Simulation summary

According to r2SCAN meta-GGA, a sheet of TiPt2S2Se4 (uniaxial Δa/a_0 = -1%, with a the shortest lattice vector) has an a-axis lattice constant of 3.570 Å, a b-axis lattice constant of 18.31 Å, an average nearest-neighbor distance of 2.438 Å, a thickness between the outermost atoms of 3.153 Å, a smallest first-neighbour distance of selenium of 2.471 Å and a distance from selenium to the furthest atom in its first coordination sphere of 2.662 Å.

At the DFT (PBE) level, ordered ZnSn0.5Si0.5O3 (#146) shows an a-axis lattice constant of 5.130 Å, a unit cell dimension c of 13.44 Å, a theoretical density of 6.077 g/cm^3, an average nearest-neighbor distance of 1.885 Å, a smallest first-neighbour distance of zinc of 1.988 Å and a distance from zinc to the furthest atom in its first coordination sphere of 2.012 Å.

As measured, FeZn13 (C2/m) has a = 10.862, b = 7.608, c = 5.061 Å (X-ray diffraction, on the paper's own axes) and a density of 7.18 g/cm³ (monoclinic). According to DFT (PBEsol), FeZn13 (C2/m) has an a-axis lattice constant of 10.58 Å, a b-axis lattice constant of 7.418 Å, a unit cell dimension c of 5.015 Å, a theoretical density of 7.790 g/cm^3, an average nearest-neighbor distance of 2.529 Å and an angle between the a and c axes of the conventional cell of 101.1 °.

According to DFT (PBEsol), LiAgCl2 (#166) has an a-axis lattice constant of 3.720 Å, a unit cell dimension c of 18.47 Å, a theoretical density of 4.179 g/cm^3, an average nearest-neighbor distance of 2.608 Å, a smallest first-neighbour distance of silver of 2.718 Å and a distance from silver to the furthest atom in its first coordination sphere of 2.718 Å.